Computed values

Formula & Space group & Method & Cell volume per atom [A^3/atom] & experimental value \\
\hline
Gd$_3$Sn & Pm-3m & r2SCAN meta-GGA & 29.1 & - \\
Nd2CuSnO6 & P21/m & r2SCAN meta-GGA & 12.7 & - \\
10H-zinc sulfide & - & r2SCAN meta-GGA & 19.6 & volume = 19.76 Å³/atom (10-layer polytype, diffraction) \\
Zr$_3$N & Cmcm & r2SCAN meta-GGA & 18.8 & - \\
Sr2Sc2O5 & C2/m & r2SCAN meta-GGA & 14.7 & - \\
YGeTe3 & P21/m & r2SCAN+rVV10 & 32.0 & - \\
monoclinic YCuW2O8 & #13 & r2SCAN meta-GGA & 12.2 & volume = 12.21 Å³/atom (diffraction) \\
calcium ferrite-type strontium indate & - & HSE06 hybrid DFT & 13.2 & volume = 13.10 Å³/atom (diffraction) \\
BaNdGaO4 & P212121 & HSEsol & 14.3 & volume = 14.85 Å³/atom (diffraction) \\
BeNi$_7$Al$_{16}$O$_{32}$ & Cm & r2SCAN+U & 9.3 & - \\
calcium zirconate (CaZrO$_3$) & Cmcm & r2SCAN+rVV10 & 13.0 & CaZrO3 (Pm-3m): volume = 12.99 Å³/atom (diffraction) \\
Ni2SnSe3 & P-3m1 & r2SCAN+rVV10 & 18.9 & - \\